When 4H-Ag in P63/mmc (-2% biaxial strain in the (0001) plane) is calculated with LDA, the volume per atom is 15.7 A^3/atom. In the lab, unstrained Ag (P63/mmc) shows a volume of 18.04 Å³/atom (diffraction).
We ran B3LYP+SOC on In2Ga2PSbAs2 in Pm and found that its volume per atom is 27.7 A^3/atom.
We ran rev-vdW-DF2 on CrSi<sub>2</sub> in Fddd and found that its volume per atom is 11.8 A^3/atom. Experimentally, CrSi2 (P6422) has a volume of 12.02 Å³/atom (diffraction).
When L12-ordered Ni<sub>3</sub>Co (ε<sub>biax</sub> = +1.6% in the (001) plane) is calculated with PBEsol, the volume per atom is 10.5 A^3/atom.
We ran PET-MAD-S 1.6+D3(BJ) (machine-learned potential) on In<sub>3</sub>Al<sub>2</sub>AsSb<sub>4</sub> in R3m and found that its volume per atom is 30.8 A^3/atom.
We ran PBEsol on PtSeTe in C2/m and found that its volume per atom is 22.6 A^3/atom.
We ran r2SCAN on Sr<sub>2</sub>PtCo<sub>3</sub> in R-3m and found that its volume per atom is 18.3 A^3/atom.
We ran PBEsol on InGa<sub>6</sub>P<sub>5</sub>As<sub>2</sub> in R3m (-1.5% uniaxial strain parallel to [11-20]) and found that its volume per atom is 21.4 A^3/atom.
When ZnWO<sub>4</sub> in I4<sub>1</sub>/a is calculated with PBEsol, the volume per atom is 10.9 A^3/atom. In the lab, ZnWO4 (P2/c) shows a volume of 11.07 Å³/atom (293 K, diffraction).
When MgPb<sub>4</sub>Se<sub>2</sub>Te<sub>3</sub> in R3m is calculated with HISS, the volume per atom is 40.3 A^3/atom.
When Ga4As3P in Amm2 is calculated with PBEsol, the volume per atom is 23.2 A^3/atom.
When BaPtZnGe<sub>2</sub> in I-4m2 is calculated with PBEsol, the volume per atom is 20.7 A^3/atom.
When La<sub>2</sub>AsTe in P4/mmm is calculated with r2SCAN, the volume per atom is 32.0 A^3/atom.
We ran r2SCAN+SOC on Mg<sub>2</sub>Pd<sub>3</sub>Sn in P-3m1 and found that its volume per atom is 16.4 A^3/atom.
When Ga3Al2AsSb4 in Imm2 (+0.75% uniaxial strain along [010]) is calculated with r2SCAN, the volume per atom is 27.9 A^3/atom.
We ran BEEF-vdW on Li<sub>2</sub>YBiTe<sub>4</sub> in P2/m and found that its volume per atom is 29.9 A^3/atom.
When NbMo<sub>2</sub>Si<sub>6</sub> in C222 is calculated with PET-MAD-S 1.6 (machine-learned potential), the volume per atom is 13.6 A^3/atom.
We ran SevenNet-l3i5 (machine-learned potential) on NiAuSn<sub>4</sub> in P4/mmm and found that its volume per atom is 23.7 A^3/atom.
We ran PET-OMAD-S (machine-learned potential) on TiGe<sub>3</sub> in I4/mmm and found that its volume per atom is 16.4 A^3/atom.
When GaN in R3m is calculated with MACE-MPA-0 (machine-learned potential), the volume per atom is 11.7 A^3/atom. As measured, GaN (P63mc) has a volume of 11.52 Å³/atom (diffraction).
When Ag<sub>5</sub>Sn in C2 is calculated with r2SCAN, the volume per atom is 18.2 A^3/atom.
When MgAl2Se4 in P-42m is calculated with PET-OMAD-S (machine-learned potential), the volume per atom is 24.8 A^3/atom.
When ZrTiTa<sub>4</sub>Mo<sub>6</sub> in C2/m (at 7.5 GPa) is calculated with r2SCAN+SOC, the volume per atom is 16.2 A^3/atom.
When InAlSTe in Pm (ε<sub>biax</sub> = -1% in the (001) plane) is calculated with PET-OMAD-S+D3(BJ) (machine-learned potential) (remark: doubtful: it relaxed to a cell whose proportions differ from the given one's by over 8%), the volume per atom is 23.2 A^3/atom.
We ran r2SCAN+D3(BJ) on Ga2Te4S in C2/m and found that its volume per atom is 29.8 A^3/atom.
When Ga3AlAs4 in R3m is calculated with GFN1-xTB (tight binding), the volume per atom is 23.4 A^3/atom.
When rock salt MgSe in Fm-3m (ε<sub>biax</sub> = -2% in the (001) plane) is calculated with r2SCAN, the volume per atom is 19.8 A^3/atom.
We ran LDA on Nb<sub>2</sub>GaC MAX phase in P6<sub>3</sub>/mmc and found that its volume per atom is 13.8 A^3/atom.
When GePb<sub>2</sub>Si<sub>2</sub>C<sub>4</sub>Sn in P1 (+0.5% uniaxial strain parallel to [001]) is calculated with OFR2, the volume per atom is 16.2 A^3/atom.
We ran PET-MAD-S 1.6 (machine-learned potential) on Co<sub>2</sub>RhNi<sub>3</sub>Mg<sub>6</sub> in Immm (ε<sub>biax</sub> = -2% in the (001) plane) and found that its volume per atom is 13.2 A^3/atom.
We ran SCAN+rVV10 on ZrHfS3Se in P3m1 and found that its volume per atom is 23.2 A^3/atom.
When TiSiO<sub>4</sub> in F-43m (ε<sub>biax</sub> = -1.5% in the (001) plane) is calculated with rigid-ion Morse (force field), the volume per atom is 19.8 A^3/atom.